compound, symmetry, system, method, remark, result, expt.
rutile GeO2, P42/mnm, +2% biaxial strain in the (100) plane, r2SCAN, -, "hole mass (harmonic mean over directions) 1.434 m_e; energy relative to the unstrained cell 9.771 meV/atom; mean in-plane stress, positive in tension 8.675 GPa", -
AlLuO₃, P3m1, -, PBE, doubtful, hole mass (harmonic mean over directions) 4.620 m_e, -
Ti2Ni, Fd-3m, -2.4% uniaxial strain along [001], MEAM (force field), -, volume 14.9 Å³/atom, unstrained Ti2Ni (Fd-3m): volume = 14.94 Å³/atom (diffraction)
ZrMoMn₂Ru₄, R3̄m, ε_biax = -0.75% in the (0001) plane, PET-OMat-S (machine-learned potential), -, "energy relative to the unstrained cell 1.968 meV/atom; mean in-plane stress, positive in tension -2.815 GPa", -
Ta₂NbN₃, P6̄, -, PET-OMAD-S (machine-learned potential), -, bulk modulus 284 GPa, -
Ti2W2CoCu3, I4mm, -, PBEsol, doubtful: it includes the strain energy of another functional's geometry, formation energy 0.06 eV/atom, -
Hg₂Nb₂O₇, Fd3̄m, -, HSE06+D3(BJ)-ATM, -, computed band gap 2.09 eV, band gap = 1.8 eV (n-type electrode)
WIrO₄, P6̄m2, -, vdW-DF-C09, -, computed band gap 0.00 eV, -